* titanium phosphide (space group P63/mmc): MACE-MPA-0 (machine-learned potential) cell volume per atom 15.4 A^3/atom
* Pr2Ni3Ga7Si2 (space group Cmcm): PBE cell volume per atom 16.8 A^3/atom
* WVC (space group Pna21): r2SCAN cell volume per atom 11.7 A^3/atom
* HfTa3C4 (space group Pm-3m): PBE cell volume per atom 11.5 A^3/atom
* β1-PdZn, +1% strain applied along the [100] axis: MACE-MPA-0 (machine-learned potential) cell volume per atom 14.5 A^3/atom [observed: unstrained PdZn (P4/mmm): volume = 14.06 Å³/atom (diffraction)]
* ZrSnS2Se2 (space group Pm): PBE+D3(BJ) cell volume per atom 24.0 A^3/atom
* Pb3SnTi2O9 (space group Cm): SevenNet-l3i5+D3(BJ) (machine-learned potential) cell volume per atom 13.1 A^3/atom
* GaIn3As4 (space group R3m): PBEsol cell volume per atom 27.4 A^3/atom
* W2S3Te (space group Imm2), -0.5% uniaxial strain along [100]: PBE+D3(BJ) cell volume per atom 19.3 A^3/atom
* zinc-blende InP (space group F-43m): LDA cell volume per atom 24.8 A^3/atom [observed: volume = 25.41 Å³/atom (diffraction)]
* NaTlZn2F6 (space group Pmm2), at p = 2.5 GPa: PBEsol cell volume per atom 13.0 A^3/atom
* SnSi2 (space group Fm-3m), at 3 GPa: GFN1-xTB (tight binding) cell volume per atom 21.1 A^3/atom